First-principles data

* ZrGeO<sub>4</sub> (zirconium germanate) in I-4m2, tetragonal, +1.5% (110) biaxial strain: LDA cell volume per atom 12.3 Å³/atom [measured: unstrained ZrGeO4 (I41/a): volume = 10.41 Å³/atom (diffraction)]
* LuBiSc<sub>2</sub>O<sub>6</sub> in P4/mmm, tetragonal: LDA cell volume per atom 12.3 Å³/atom
* epsilon-dititanium nitride: LDA cell volume per atom 11.8 Å³/atom [measured: volume = 12.37 Å³/atom (diffraction)]
* Al4N3P in Pm, +1% biaxial strain in the (001) plane: PET-MAD-S 1.6 (machine-learned potential) cell volume per atom 12.7 Å³/atom
* ordered Sn<sub>0.1</sub>Si<sub>0.4</sub>Ge<sub>0.5</sub> in R3m, rhombohedral, -1.5% (10-10) biaxial strain: GGA-PBEsol cell volume per atom 22.1 Å³/atom
* Fe<sub>2</sub>CoPd<sub>3</sub>Ni<sub>2</sub> in Amm2, orthorhombic: PET-OMat-S (machine-learned potential) cell volume per atom 12.9 Å³/atom
* InBAs<sub>2</sub> in P-4m2, tetragonal: r²SCAN cell volume per atom 20.3 Å³/atom
* C11Si in Cm: r²SCAN cell volume per atom 6.4 Å³/atom